DFT results

When Co2MnGa (Fm-3m) is measured, the band gap is 0 eV (a metal, no gap).
Q: What does PBEsol+DMFT give for Heusler Co2MnGa?
A: The calculated band gap Eg is 0.00 eV.

Q: What does DFT (PBEsol) give for a (010)-oriented Ir1 Ni5 surface (space group Cm, no. 8) (3.8 Å film)?
A: The E_vac − EF is 4.69 eV.

Q: What does SOGGA give for a neutral Y-site vacancy (VY) in Au2 Si2 Y1 (space group I4/mmm, no. 139) (25-atom cell, from the pure elements) (remark: doubtful: it includes the strain energy of another functional's geometry)?
A: The E_form is 4.06 eV.

Q: What does DFT (PBEsol) give for a C dopant on a N site (CN) (site 3 of 3) in ordered In0.8Al0.2N (space group I-4m2, no. 119) (1 in 25)?
A: The M_tot per cell is 0.999 μ_B and the maximum local spin moment is 0.296 μ_B.

Task: estimate the SOGGA result for neutral interstitial Ga (Ga_i) in Cu2 Ga3 Zr2 (space group P2_1/m, no. 11) (28-atom cell, from the pure elements) (remark: doubtful: it includes the strain energy of another functional's geometry).
Answer: E_form 0.62 eV

Q: What does r2SCAN+SOC give for the (010) surface of Ba5ZnIn2 (space group Pbam) (21.2 Å film)?
A: The E_vac − EF is 2.06 eV.

Q: What does GW (G0W0 from HSE06) give for Ge4SeTe2S (space group Cm) (remark: doubtful)?
A: The median optical transition energy E_med is 1.602 eV.

Q: What does DFT (r2SCAN) give for Al5 Co2 Rh2 Ru1 (space group Cm, no. 8)?
A: The unit-cell edge length a is 12.39 Å, the lattice parameter b is 4.129 Å and the lattice parameter c is 5.065 Å.